Simulation summary

Ti₄TaCu₅ [P4/mmm] / PET-OMat-S (machine-learned potential) / volume: 14.5 Å³ per atom
Al₄SnC₂Se [P6̄m2] / PET-OMat-S (machine-learned potential) / volume: 14.3 Å³ per atom
Sc2FeVO6 [R3], -2.4% biaxial strain in the (0001) plane / DFT (r2SCAN) (remark: doubtful) / volume: 10.6 Å³ per atom
Pb₃MgSe₄ [I4/mmm] / DFT (r2SCAN) / volume: 27.5 Å³ per atom
C10H5Cl2NO2 [P-1] / PET-OMat-S+D3(BJ) (machine-learned potential) / volume: 11.2 Å³ per atom; vs lab value: volume 11.82 Å³/atom (173 K, diffraction)
TiPdPt6 [C2/m] / PET-OMAD-S (machine-learned potential) / volume: 14.8 Å³ per atom
C₂H₆Cl₂SO [P2₁], under 2 GPa / PBEsol+D3 / volume: 10.6 Å³ per atom
CrFe2AuN [P4/mmm] / PET-OMat-S (machine-learned potential) / volume: 11.7 Å³ per atom
EuMg₅ [P6/mmm] / DFT (PBEsol) / volume: 26.3 Å³ per atom; vs lab value: EuMg5 (P63/mmc): volume 28.07 Å³/atom (diffraction)
Ag3PO4 [P-43n], +0.75% biaxial strain in the (001) plane / DFT (r2SCAN) / volume: 13.7 Å³ per atom; vs lab value: unstrained Ag3PO4 (P-43n): volume 13.68 Å³/atom (diffraction)
Cs₂TeO₂F₄ [I4/mmm], under 1 GPa / DFT (r2SCAN) (remark: doubtful: two programs disagree under PBEsol) / volume: 20.5 Å³ per atom
Sc₂Nb₂Fe₂SiGe₃ [Cm] / DFT (r2SCAN) / volume: 15.8 Å³ per atom
NbTiN [P4/nmm] / hybrid DFT (HSE06) / volume: 12.8 Å³ per atom
AgHS [Aem2] / PET-OMAD-S+D3(BJ) (machine-learned potential) (remark: doubtful: it relaxed to a cell whose proportions differ from the given one's by over 8%) / volume: 16.1 Å³ per atom
B2 PdAl, biaxial ε_∥ = +1.6%, (001) plane / EAM (force field) / volume: 15.6 Å³ per atom
Mg2PbCl6 [P-31m], +3% biaxial strain in the (0001) plane / TM / volume: 25.2 Å³ per atom
Ag9Cu [Pmmm] / DFT (r2SCAN) / volume: 16.8 Å³ per atom
As₂SSe₂ [R3̄m] / CHGNet 0.3.0+D3(BJ) (machine-learned potential) / volume: 21.5 Å³ per atom
Mn₄SnC₂As [P6̄m2] / DFT-LDA (remark: not the ground state) / volume: 11.1 Å³ per atom
Zr₄HfCrN₆ [C2/m] / DFT (r2SCAN) / volume: 12.9 Å³ per atom
Sr₃CaZn₄O₈ [Pm] / DFT (r2SCAN) / volume: 13.4 Å³ per atom
SrGe₂Se₃ [Immm] / revTPSS / volume: 24.5 Å³ per atom
iron monoaluminide [Pnma] / DFT (PBEsol) / volume: 12.4 Å³ per atom; vs lab value: FeAl (Pm-3m): volume 12.32 Å³/atom (diffraction)
Mn₃Co₄Pb [P4/mmm] / SevenNet-l3i5 (machine-learned potential) (remark: doubtful: it relaxed to a cell whose proportions differ from the given one's by over 8%) / volume: 13.3 Å³ per atom